GeO2 in Pccn, orthorhombic by DFT (PBEsol) => cell volume per atom 16 Å³ per atom; vs measured: GeO2 (P42/mnm): volume = 9.26 Å³/atom (diffraction)
ordered Si0.25Ge1.75Mo in Pm, monoclinic by rev-vdW-DF2 => formation energy per atom -0.2 eV atom⁻¹
FeNbSe4 in P-6m2 by rev-vdW-DF2 => cell volume per atom 20 Å³ per atom
Hg2Cd2SeTe3 in R3m, rhombohedral, +0.75% biaxial strain in the (0001) plane by PET-MAD-S 1.6+D3(BJ) (machine-learned potential) => cell volume per atom 33 Å³ per atom
Fe in I4/mmm, tetragonal by PW91 => D(E) averaged from about 0.4 eV below to about 0.4 eV above E_F 1.390 states/eV per atom, largest atomic spin magnetic moment 1.361 Bohr magnetons; vs measured: Fe (fcc, Fm-3m): ordered moment = 0.7 μB (for Fe, metastable fcc phase)
Co3RhV2 in P6_3/mmc, hexagonal by DFT (PBE) => cell volume per atom 12 Å³ per atom
Ti2HfBa3O9 in Amm2, orthorhombic by optB88-vdW (remark: doubtful: it includes the strain energy of another functional's geometry) => formation energy per atom -3.7 eV atom⁻¹
Ga3Mg in Pm-3m, cubic by DFT (r2SCAN) => bulk modulus 56 GPa
2H-WSe2 in P6_3/mmc, hexagonal, +2% biaxial strain in the (0001) plane by PET-MAD-S 1.6+D3(BJ) (machine-learned potential) => lowest optical-branch frequency at the BZ center (negative for an imaginary mode) 13.03 1/cm
ordered In0.5Al1.5O3 in R-3, rhombohedral by PBEsol+D3(BJ) => harmonic mean of the directional hole effective masses 1.969 mₑ
PtSSe in P3m1, trigonal, -2% uniaxial strain along [1-100] by PBE+D3(BJ) => cell volume per atom 18 Å³ per atom
Cu3Au-type SnPd3, +1% uniaxial strain along [111], other dimensions held by DFT (PBE) => strain energy 1.186 meV/atom, axial stress under uniaxial loading (tensile positive) 2.259 GPa